| crystal | symmetry | case | theory | remark | largest on-site spin moment [μ_B] | experiment |
|---|---|---|---|---|---|---|
| scandium bismuth iron oxide (Sc2BiFeO6) | Cm | biaxial ε∥ = +2%, (001) plane | LAK | - | 4.030 | - |
| Li-Co-Sn compound LiCo2Sn6 | P4/mbm | - | DFT-PBE | - | 0.000 | - |
| chromium(III) nitride (CrN) | I4/mmm | at p = 5 GPa | DFT-r2SCAN | - | 2.295 | CrN (phase not stated) at ambient pressure: ordered moment = 2.4 μB (for Cr, 77 K) |
| nickel niobium oxide (NiNbO4) | P2/c | constrained to the FeNbO4 lattice | DFT-HSE06 | - | 0.989 | - |
| Ge2V2Te5 | P-3m1 | - | HSE03 | - | 2.097 | - |
| BiMnPbO5 | C2/m | - | DFT-r2SCAN | - | 1.740 | - |
| cobalt zinc oxide (CoZnO2) | P3m1 | ordered P3m1 structure with 33% unlike-atom pairs | DFT-HSE06 | - | 2.671 | - |
| chromic iodide (CrI3) | - | 2D slab | DFT-r2SCAN | - | 3.203 | - |
| La-Cr-Sn compound LaCrSn4 | Pmma | - | DFT-PBE | - | 2.670 | - |
| rubidium manganese nickel oxide (Rb4MnNi2O6) | C2/m | - | PBE+U | - | 3.780 | - |
| vanadium chromium cobalt oxide (V4Cr2Co3O18) | P-1 | - | DFT-r2SCAN | - | 2.850 | - |
| lithium chromium aluminum oxide (Li3CrAl2O6) | P21/c | - | DFT-r2SCAN | - | 2.880 | - |
| double perovskite Sr2NiTeO6 | C2/m | constrained to the Sr2ZnTeO6 lattice | DFT-r2SCAN | - | 1.689 | - |
| bismuth iron aluminum oxide (Bi2FeAlO6) | C2/m | at p = 8 GPa | DFT-PBEsol | doubtful | 2.105 | - |
| zinc iron bismuth oxide (Zn2FeBiO6) | Cmc21 | - | DFT-r2SCAN | - | 3.930 | - |
| MnZn3SeTe3 | Amm2 | - | TASK | - | 4.444 | - |
| K4MgNi3F12 | Im-3m | - | DFT-r2SCAN | - | 1.760 | - |
| strontium iron molybdenum oxide (Sr3Fe2MoO9) | C2/m | - | PBE+U | - | 4.250 | - |
| BaCuF2Cl2 | R-3m | - | PW91+U | - | 0.561 | - |
| NaCoMnF6 | P42nm | - | PBE+U | - | 3.880 | - |
| potassium hexachloromolybdate(IV) (K2MoCl6) | Fm-3m | - | DFT-PBEsol | doubtful | 1.560 | - |
| Cr5Mn5Ni2O16 | Cm | - | PBE+U | - | 4.550 | - |
| potassium lanthanum nickel oxide (KLaNiO3) | C2/m | - | PBE+U | - | 1.620 | - |
| O3-type sodium thiochromite | - | biaxial ε∥ = -1%, (0001) plane | B3LYP | - | 3.022 | unstrained NaCrS2 (O3-type layered, rhombohedral, R-3m): ordered moment = 3 μB (for Cr, quoted experimental value) |
| cesium cobalt hafnium oxide (CsCoHfO4) | Imm2 | - | PBE+U | - | 2.980 | - |
| VMoSTe3 | P3m1 | constrained to the WMoSTe3 lattice | DFT-r2SCAN | - | 1.181 | - |
| BaMn2Ge2O8 | P-1 | - | DFT-r2SCAN | - | 3.700 | - |
| Co2BO3F | Pnma | - | PBE+U | - | 2.760 | - |
| ilmenite-type SnMnO3 | R-3 | - | DFT-PBEsol | not the ground state | 4.436 | - |
| barium europium vanadium oxide (BaEuV2O6) | P4/mmm | - | DFT-PBEsol | - | 6.418 | - |
| potassium rubidium manganese fluoride (KRbMn2F6) | Fm-3m | - | DFT-PBE | - | 4.155 | - |
| nickel aluminum fluoride (NiAlF5) | C2/m | - | PBEsol+U | - | 1.808 | - |